Computed values

Compound  Symmetry  experiment  Theory  Remark  Result
ZnFe6  R-3m  -  r²SCAN  -  theoretical density 7.90 g/cm³; signed distance to the hull of all other phases (positive above) 9 meV atom⁻¹; cohesive energy 4.21 eV/atom; N(EF) 0.64 per eV per atom
Ti2Hf5B2  Cmc21  -  r²SCAN  -  atomic volume 17.0 Å³/atom
W2NiC2  P63/mmc  -  r²SCAN  -  enthalpy of formation 0.14 eV/atom
FeCoSr4N4  P21/m  -  r²SCAN  -  enthalpy of formation -0.72 eV/atom
NbAgO3  Fd-3m  NbAgO3 (Pbcm): optical gap 2.8 eV (roughly, at an unstated temperature, by optical absorption, on a polycrystal)  r²SCAN  -  calculated energy band gap 1.33 eV
RhTc3  P63/mmc  -  r²SCAN  -  enthalpy of formation -0.18 eV/atom
U3N5  P63/mmc  -  r²SCAN  -  magnetic moment 0.38 μB/atom
Ru3Co  P-6m2  -  r²SCAN  the magnetic order is undecided  magnetic moment 0.00 μB/atom